Computed values

ordered NbS0.5Se1.5 in P-6m2, hexagonal, (0001) plane strained biaxially by +1.5% by DFT-r2SCAN (remark: doubtful) → DOS near E_F (about ±0.4 eV) 0.697 states/eV per atom
LiSr3TaO6 in R-3c by PW91 → formation energy from the elements -3.10 eV per atom
FeNbO4 in Cmmm, +2% biaxial strain in the (001) plane by CHGNet 0.3.0 (machine-learned potential) (remark: not the ground state) → cell volume per atom 11.8 A^3/atom; vs experimental value: unstrained FeNbO4 (P2/c): volume = 10.82 Å³/atom (diffraction)
TiVZn6 in P4/mmm, tetragonal, uniaxially strained by +1% along [110] by DFT-r2SCAN → DOS near E_F (about ±0.2 eV) 0.592 states/eV per atom, strain energy 0.574 meV/atom, uniaxial stress (+ tensile, − compressive) 1.396 GPa
NbNiSi in F-43m, at 1.5 GPa by revTPSS → DOS near E_F (about ±0.2 eV) 0.864 states/eV per atom, Fermi velocity averaged over the Fermi surface 3.306 10⁵ m/s
CrMn2Te3 in C2/m, monoclinic by MACE-MPA-0 (machine-learned potential) (remark: without LO-TO splitting) → highest optical phonon frequency at Γ 164 cm⁻¹
ordered Sc0.75Ga0.25N in P4/mmm, tetragonal by DFT-PBE (remark: doubtful: it includes the strain energy of another functional's geometry) → formation energy from the elements -1.61 eV per atom
Ge2NI in Pmn21, orthorhombic by rev-vdW-DF2 → cell volume per atom 21.6 A^3/atom
alpha-WO3 in P4/nmm, tetragonal, (001) plane strained biaxially by -2% by DFT-r2SCAN (remark: doubtful) → electron effective mass m* 0.28 m_e; vs experimental value: unstrained WO3 (P21/c): electron mass = 0.9 m_e (298 K, approximate value)
ZrSnS4 in P-3m1, trigonal, at the lattice parameters of ZrSnSe4 by DFT-HSE06 → calculated lowest direct bandgap 2.518 eV
ordered ReS1.5Se0.5, 2D sheet by DFT-r2SCAN → mean distance to the closest neighbouring atom 2.408 Å, height difference Δz between the highest and lowest atoms 3.606 Å, length of lattice vector a 3.065 Å, lattice parameter b 11.52 Å, mean Re-site bond distance (CN = 6) 2.441 Å
GeBiSbTe4 in C2/m, monoclinic by WC (remark: doubtful: the average over energy may be far from the value at the Fermi level itself, and can even change the other way) → DOS near E_F (about ±0.4 eV) 0.431 states/eV per atom